First-principles data

Calculations on B in an interstitial position in Ca2ScO3 (space group Immm, orthorhombic) with DFT-r2SCAN yield a volume that one added B atom takes up of 23.7 Å³ and a change of the cell's net moment with one B atom added of 0.00 μB.

With r²SCAN+rVV10, we obtain for the (10-10) hexagonal InGaO3 surface a semilocal electron affinity of 4.40 eV and a semilocal ionisation energy of 6.61 eV.

Measurements on Al5O6(BO3) (Cmc21) find a density of 2.92 g/cm³ (ceramic, 99% dense). Calculations on Al5O6(BO3) (space group Cmc21, orthorhombic) with DFT-r2SCAN yield a density of 2.94 g/cm³, an energy above competing phases of -2 meV/atom and a cohesive energy of 6.51 eV/atom.

Calculations on the (0001) Er2Zr3Sn4 surface (space group P63/mcm, hexagonal) with DFT-r2SCAN yield a surface energy of 1.1 J/m².

Calculations on the (001) Ba3In2O5Cl2 surface (space group I4/mmm, tetragonal) with r²SCAN+rVV10 yield a semilocal electron affinity of 3.38 eV and a semilocal ionisation energy of 5.61 eV.

With DFT-HSE06, we obtain for La9Al5S21 (space group P63, hexagonal) a density of 4.19 g/cm³ and an energy above competing phases of -8 meV/atom.

With RPBE, we obtain for the (001) Cu3Au4 surface (space group I4/mmm, tetragonal) (remark: on (001), next to Au) a barrier to splitting gaseous H2 in RPBE of 1.17 eV, a transition-state energy for splitting H2 in RPBE of 1.17 eV and an energy of H2's fragments side by side in RPBE of 0.62 eV.

Calculations on the (0001) ZnSc4N3 surface (space group P63/mmc, hexagonal) with DFT-r2SCAN (remark: on the Sc side of (0001)) yield a barrier to splitting gaseous H2 in r2SCAN of 0 eV.

Calculations on Cu2ZnIn2S5 (space group I-42d, tetragonal) with DFT-HSE06 yield a calculated least direct gap of 1.49 eV.

Calculations on the (100) surface of Sc5HfN4 (space group C2/m) with DFT-PBEsol yield a surface energy of 1.2 J/m².

With DFT-HSE06, we obtain for RbLaMo2O8 (space group P4/nnc) a volume of 17 Å³ per atom.

In experiments on KZnF3 (Pm-3m), the volume is 13.29 Å³/atom (diffraction). Calculations on cubic perovskite potassium zinc fluoride with DFT-r2SCAN yield a volume of 13 Å³ per atom.